Calculated properties

DSH predicts that C₈H₂₂N₂O₂₀ (P1̄, triclinic) (at 4.5 GPa) has a theoretical minimum direct band gap of 7.242 eV. In experiments on C8H22N2O20 (P-1) at ambient pressure, the optical gap is 4.01 eV.

hybrid DFT (HSE06) predicts that Sc₃InGa₂Al₄Sb₁₀ (C2, monoclinic) has a theoretical bandgap of 1.13 eV.

PBEsol+SOC gives PuSb (plutonium monoantimonide) (Fm3̄m, cubic) (+0.75% biaxial strain in the (001) plane) a magnetic moment of 2.33 μB/atom. In the lab, unstrained PuSb (Fm-3m) shows a net moment of 0.335 μB/atom (by magnetisation measurements).

r²SCAN+rVV10 predicts that Sc₂Y₂GaN₅ (R3̄m, rhombohedral) has a V/N of 12.2 A^3/atom.

AM05 predicts that CrV₂Te₄ (C2/m, monoclinic) has an electronic density of states near the Fermi level (within about 0.2 eV) of 0.685 states/eV per atom, a spin polarisation in the vicinity of the Fermi level of 12.41 % and a maximum site-projected spin moment of 3.145 μB.

hybrid DFT (HSE06) gives KPrS₂ (R3̄m, rhombohedral) an electronic density of states near the Fermi level (within about 0.2 eV) of 0.652 states/eV per atom, a spin polarisation in the vicinity of the Fermi level of 100 % and a maximum site-projected spin moment of 2.043 μB.

HSE06+D3 gives C₁₀H₁₀O₄Te₂ (P1̄, triclinic) a cell parameter a of 5.672 Å, a unit cell dimension b of 6.783 Å, a cell parameter along the c axis of 8.442 Å, a ρ_calc of 2.483 g/cm³, a mean nearest-neighbour distance of 1.199 Å and a shortest Te–neighbor distance in the first coordination shell of 2.103 Å.

PET-OMat-S (machine-learned potential) gives W₂MoSiC₄ (P3m1, trigonal) (-2% biaxial strain in the (0001) plane) a V/N of 11.9 A^3/atom.

DFT (r2SCAN) gives Nb₅MnRh₄ (P4/mmm, tetragonal) a V/N of 15.4 A^3/atom.

vdW-DF2 gives NiCo6Ge (P-6m2) (-0.75% biaxial strain in the (0001) plane) an electronic density of states near the Fermi level (within about 0.2 eV) of 1.306 states/eV per atom, a spin polarisation in the vicinity of the Fermi level of -71.51 %, a maximum site-projected spin moment of 1.511 μB, an E_strained − E_unstrained of 1.272 meV atom⁻¹ and an average in-plane normal stress (+ tensile, − compressive) of -2.385 GPa.

BEEF-vdW gives La3Cu (Imm2) (remark: doubtful: it includes the strain energy of another functional's geometry) a ΔHf of -0.05 eV per atom.

DFT (r2SCAN) predicts that Sc3BiSe2 (Immm) has an electronic density of states near the Fermi level (within about 0.2 eV) of 0.548 states/eV per atom.

PET-OMat-S (machine-learned potential) predicts that Mg₄La₄Al₃CdIn₄ (P4̄3m, cubic) (remark: without LO-TO splitting) has a maximum zone-center phonon frequency (no LO-TO splitting) of 200 1/cm.

PET-MAD-S 1.6+D3(BJ) (machine-learned potential) predicts that AgHgPS4 (I-4) has a ΔHf of -0.33 eV per atom.

DFT (LDA) gives Cu₇Si₂ (P3̄m1, trigonal) (at 12 GPa) a theoretical bandgap of 0.00 eV.

GW (G0W0@r²SCAN) predicts that a sheet of InCl₃ (indium(III) chloride) has a theoretical minimum direct band gap of 7.402 eV.

DFT (r2SCAN) predicts that Ba₃SiO (Pm3̄m, cubic) has a ρ_calc of 4.917 g/cm³, a mean nearest-neighbour distance of 2.902 Å, a cell parameter a of 5.360 Å and an average Si-site bond length (12 nearest neighbors) of 3.790 Å.

EAM (force field) predicts that NiTaMo₄ (Cmmm, orthorhombic) has a min. optical phonon freq. at Γ (imag. as negative) of 111.0 1/cm.

BEEF-vdW predicts that C₁₀H₉NO₂ (P2₁, monoclinic) (at 2 GPa) has a theoretical bandgap of 2.78 eV.

CAM-B3LYP gives LiSe (P63/mmc) a theoretical minimum direct band gap of 3.962 eV.

DFT (r2SCAN) gives V₂WO₈ (Cmm2, orthorhombic) (remark: doubtful: two programs disagree under PBEsol) a cell parameter along the c axis of 3.972 Å and a shortest V–neighbor distance in the first coordination shell of 1.602 Å.

HISS+SOC gives Ta4Cr2C3 (P3m1) a V/N of 12.2 A^3/atom.

HSE06+D3(BJ) predicts that C₆H₈Al₂O₄ (P1̄, triclinic) (-1% uniaxial strain along [001]) has a conduction-band effective mass of 0.79 m_e.

M11 gives rhombohedral silver bismuth selenide (R3̄m, rhombohedral) an onset of the high-absorption region (α ≥ 10/μm) of 5.749 eV, a power reflection coefficient at 589 nm of 25.39 %, a RI at 589 nm of 3.031, an extinction coefficient k at 589 nm of 0.000, a RI at 193 nm of 6.617 and an extinction coefficient k at 193 nm of 2.367.

r²SCAN+rVV10 predicts that C₇H₃F₂As (P2₁/m, monoclinic) (at 4 GPa) has a theoretical bandgap of 2.05 eV.

DFT (r2SCAN) predicts that Ga2CrTeO8 (Cmmm) (+1.2% biaxial strain in the (001) plane) has a cell parameter a of 6.359 Å, a unit cell dimension b of 6.603 Å, a cell parameter along the c axis of 5.948 Å, a ρ_calc of 5.945 g/cm³, a mean nearest-neighbour distance of 1.920 Å and a shortest Ga–neighbor distance in the first coordination shell of 1.950 Å.

BEEF-vdW predicts that UAu2 (P6/mmm) (remark: not the ground state) has an electronic density of states near the Fermi level (within about 0.2 eV) of 1.717 states/eV per atom, an average band velocity magnitude at EF of 2.122 10⁵ m/s, a spin polarisation in the vicinity of the Fermi level of 47.94 % and a maximum site-projected spin moment of 2.826 μB. Experimentally, it has an ordered moment of 1 μB (for U, 2 K, magnetometry and neutron diffraction).

PBE+U predicts that Ba2FeGaO5 (Ima2) has a magnetic moment of 0.00 μB/atom.

EAM (force field) predicts that Ni3PtPd3Al (C2/c) has a V/N of 13.6 A^3/atom.

rVV10 predicts that XeN₂O₄F₂ (P1̄, triclinic) has a ΔHf of -0.41 eV per atom.

DFT (r2SCAN) predicts that Cd₄ZnSe₅ (I4̄, tetragonal) (-3.6% biaxial strain in the (001) plane, other dimensions held) has a conduction-band effective mass of 0.11 m_e.

OFR2 predicts that MgMn₂O₄ (magnesium manganite) (Fd3̄m, cubic) (on the lattice of MgNi2O4) has an electronic density of states near the Fermi level (within about 0.4 eV) of 0.701 states/eV per atom, a spin polarisation in the vicinity of the Fermi level of 57.45 % and a maximum site-projected spin moment of 3.512 μB.